Computed values

- Zr3Sc5Si8 [C2]: PBE volume 18.0 Å³ per atom
- beta-VSO5: PBE+U energy of formation -2.10 eV per atom [expt.: VSO5 (phase not stated): formation enthalpy -1309 kJ/mol (298 K)]
- trigonal In2Ga3AlP6 [P3m1, trigonal]: SevenNet-0 (machine-learned potential) elastic constant C44 24.53 GPa, Poisson's ratio (Hill average) 0.316, Vickers hardness (empirical estimate) 4.330 GPa, longitudinal speed of sound in a polycrystal 5.165 km/s, transverse speed of sound in a polycrystal 2.681 km/s, elastic Debye temperature 316.0 K
- rhombohedral CrAl3O6 [R3, rhombohedral]: PBE density 4.196 g/cm³, mean distance to the nearest neighbour 1.886 Å, lattice constant a 4.867 Å, lattice constant c 13.25 Å, mean distance from the Cr site to its 6 nearest neighbours 2.000 Å
- Co7Ni [Pmm2], -1.5% biaxial strain in the (001) plane: WC density of states within about 0.2 eV of the Fermi level 0.814 states/eV per atom, spin polarisation near the Fermi level -60.04 %, largest spin moment on one atom 1.649 μB
- MoTe2, freestanding sheet: AM05 ionization potential 4.86 eV
- trigonal InGaAlP3 [P3m1, trigonal], biaxial ε_∥ = +2%, (0001) plane: PBEsol lattice constant a 4.031 Å, lattice constant c 9.623 Å, density 3.733 g/cm³, mean distance to the nearest neighbour 2.398 Å, shortest distance from Ga to its first shell of neighbours 2.369 Å, longest distance from Ga to its first shell of neighbours 2.437 Å
- monoclinic Ni3Cu5 [P2/m, monoclinic]: revPBE volume 11.7 Å³ per atom
- monoclinic CuAlSb4O12 [P2/m, monoclinic]: PBE+U largest spin moment on one atom 0.174 μB
- rhombohedral KLaTe2 [R-3m, rhombohedral], -3% uniaxial strain parallel to [1-100]: PBEsol static permittivity 13.1
- Hf2ZrNb2N5 [R-3m], +2% biaxial strain in the (0001) plane: r2SCAN density of states within about 0.2 eV of the Fermi level 0.413 states/eV per atom
- 2H delafossite AlCuO2: PBEsol static permittivity 9.6 [expt.: AlCuO2 (R-3m): static permittivity 9.3 (single crystal, in the basal plane, infrared reflectance and fringe fit)]
- rhombohedral CdSnSbBi [R3m, rhombohedral], biaxial ε_∥ = -0.75%, (0001) plane: PBEsol strain normal to the (0001) plane 0.672 %
- tetragonal Pb2AlNbO6 [P4/mmm, tetragonal]: PBEsol lowest optical phonon at the zone centre (negative if imaginary) -89.55 cm⁻¹
- hexagonal MoReSe4 [P-6m2, hexagonal]: PBE+D3(BJ) lattice constant a 3.264 Å, lattice constant c 12.63 Å, density 8.521 g/cm³, mean distance to the nearest neighbour 2.527 Å
- rhombohedral HfSnSe4 [R-3m, rhombohedral]: PBE density 6.734 g/cm³, mean distance to the nearest neighbour 2.799 Å, lattice constant a 4.625 Å, lattice constant c 24.48 Å, mean distance from the Se site to its 10 nearest neighbours 3.240 Å
- SnGe7Si4 [Cm]: PBEsol volume 22.6 Å³ per atom
- hexagonal GaNbC2 [P6_3mc, hexagonal], cell parameters taken from GaVC2: SevenNet-l3i5 (machine-learned potential) lowest optical phonon at the zone centre (negative if imaginary) 38.28 cm⁻¹
- tetragonal Sc3V3Tl2C2 [P-4m2, tetragonal], biaxial ε_∥ = +0.5%, (110) plane: PBE net moment 0.30 μB per atom
- orthorhombic AsBiO4 [Cmcm, orthorhombic]: LDA+U hole mass (harmonic mean over directions) 0.590 m_e
- trigonal ZrSSe [P3m1, trigonal], cell parameters taken from SnSSe: PBE+D3(BJ) mean distance to the nearest neighbour 2.610 Å, mean distance from the Zr site to its 6 nearest neighbours 2.634 Å
- ScAl3O6 [R3]: PBEsol density 3.927 g/cm³, mean distance to the nearest neighbour 1.904 Å, lattice constant a 4.967 Å, lattice constant c 13.18 Å, mean distance from the Al site to its 6 nearest neighbours 1.923 Å
- monoclinic IrCoSi2 [P2_1, monoclinic]: PBE density 10.37 g/cm³, mean distance to the nearest neighbour 2.373 Å, lattice constant a 4.599 Å, lattice constant b 4.631 Å, lattice constant c 4.623 Å, β of the conventional cell 90.08 °
- monoclinic In3GaN4 [Pm, monoclinic]: PBEsol0 calculated band gap 1.70 eV